{"compound": "MnS", "space_group": "Fm-3m, no. 225", "method": "PBEsol", "remark": "not the ground state", "volume [Å³ per atom]": 15.3, "experimental value": "volume = 17.82 Å³/atom (diffraction)"}